PET-OMAD-S+D3(BJ) (machine-learned potential) predicts that N$_{2}$O (Pnma) has an atomic volume of 16 Å^3/atom.

DFT (PBEsol) gives ZnGa$_{3}$ (P4/mmm) (+1% axial strain in the [110] direction) an atomic volume of 17 Å^3/atom.

hybrid DFT (HSE06) gives ordered BaIn$_{1.5}$Ga$_{0.5}$O$_{4}$ (P3) an atomic volume of 19 Å^3/atom.

hybrid DFT (HSE06) gives ReO3 (P6/mmm) an atomic volume of 10 Å^3/atom. Experiment gives ReO3 (Pm-3m) a volume of 13.02 Å³/atom (diffraction).